DFT results

crystal  symmetry  system  method  remark  enthalpy of formation [eV atom⁻¹]  measured
SnTe  R-3m  -  r2SCAN  doubtful: it includes the strain energy of another functional's geometry  -0.24  SnTe (Fm-3m): formation enthalpy = -60.67 kJ/mol
SnZr₃Ba₄O₁₂  P4/mmm, tetragonal  -  revTPSS  doubtful: it includes the strain energy of another functional's geometry  -3.10  -
Pb2TiSnO6  P4/mmm  -  PBE  -  -1.82  -
ZrSiO₄ (zirconium silicate)  P4̄2₁m, tetragonal  -  MACE-MPA-0 (machine-learned potential)  -  -2.98  ZrSiO4 (zircon, I41/amd): formation enthalpy = -2034.2 kJ/mol, or -3.5138 eV/atom (298 K)
ordered Rb₀.₅K₀.₅MgF₃  Fm3̄m, cubic  -  SevenNet-l3i5 (machine-learned potential)  -  -3.31  -
Mo6TlSe8  R-3  -  SCAN  doubtful: it includes the strain energy of another functional's geometry  -0.55  -
Pb₆SeTe₅  C2/m, monoclinic  -  PBEsol  doubtful: it includes the strain energy of another functional's geometry  -0.38  -
Fe3Co2  P4/mmm  -  SevenNet-l3i5 (machine-learned potential)  -  -0.08  -
VTi₃B₄  Pm, monoclinic  -  vdW-DF2  -  -0.71  -
AlB₃N₄  P6̄m2, hexagonal  -  LDA  -  -0.92  -
TaLi₇O₆  R3, rhombohedral  -  PBE  doubtful: it includes the strain energy of another functional's geometry  -2.20  -
CdZnTi2O6  R3  -  PW91  doubtful: it includes the strain energy of another functional's geometry  -2.40  -
PtBi₂ (platinum dibismuthide)  P3̄m1, trigonal  starting from the P3̄m1 structure  LDA  -  -0.21  -
ordered ZnS₀.₄Se₀.₂Te₀.₄  C222₁, orthorhombic  -  MACE-MPA-0 (machine-learned potential)  -  -0.63  -
CsBr (cesium bromide)  F4̄3m, cubic  -  MACE-MPA-0+D3(BJ) (machine-learned potential)  -  -1.88  CsBr (Pm-3m): formation enthalpy = -405.8 kJ/mol (298.15 K, evaluated thermochemical data)
BiSb (bismuth antimonide)  P6₃mc, hexagonal  -  PBEsol  -  0.17  -
Ni₂CoMnB₂  Fmm2, orthorhombic  -  r2SCAN  doubtful: it includes the strain energy of another functional's geometry  -0.25  -
SnCoMn  P6₃/mmc, hexagonal  -  PET-OMat-S (machine-learned potential)  -  0.00  -
HgBi3  I4/mmm  -  r2SCAN  -  0.19  -
Li₃Ge  Fm3̄m, cubic  -  PBE  -  -0.33  -
ordered Mg₀.₅Zn₀.₅O  R3m, rhombohedral  -  WC  -  -2.06  -
InBN₂  P6̄m2, hexagonal  -  rev-vdW-DF2  -  1.13  -
GaBNP  P6̄m2, hexagonal  -  PET-OMat-S (machine-learned potential)  doubtful: it includes the strain energy of another functional's geometry  1.53  -
SnPbRb₂IBr₅  Pmmm, orthorhombic  -  PBE  doubtful: it includes the strain energy of another functional's geometry  -1.25  -
SnCdCu₂O₄  C2/m, monoclinic  -  MACE-MPA-0 (machine-learned potential)  -  -1.18  -
Mg4SeTe3  R3m  -  PBEsol  -  -0.90  -
ordered PbGe₀.₅Sn₀.₅  P4̄m2, tetragonal  -  vdW-DF-cx  -  0.26  -
ordered Mg₀.₅Hg₀.₂₅Zn₀.₂₅O  I4mm, tetragonal  -  MACE-MPA-0 (machine-learned potential)  -  -1.75  -
ordered InP₀.₅As₀.₅  P4̄m2, tetragonal  -  PBE  -  -0.23  -
BiSnBr  P3m1, trigonal  -  r2SCAN+D3(BJ)  -  -0.18  -
CrTa₄C₅  R3̄m, rhombohedral  -  PBEsol  -  -0.50  -
MnSnNBi  P3m1, trigonal  -  PBEsol  not the ground state  0.30  -